Simulation summary

## phenacite-type Ge3N4
DFT (r2SCAN) results
lattice constant a: 8.061 Å
lattice constant c: 3.088 Å
measured: a = 8.032, c = 3.078 Å (β)

## Br2CuO2Sr2 in No. 139
PBE0 results
lattice constant a: 3.973 Å
lattice constant c: 18.898 Å
measured: a = 3.991, c = 17.136 Å (diffraction)

## alpha-B4Na2O7 in No. 2
DFT-PBEsol results
lattice constant a: 6.555 Å
lattice constant b: 8.673 Å
lattice constant c: 10.528 Å
cell angle α: 93.16 degrees
cell angle β: 94.51 degrees

## matlockite-type SrClF in P4/nmm
revPBE results
lattice constant a: 4.228 Å
lattice constant c: 7.178 Å
measured: a = 4.126 Å (PbFCl type)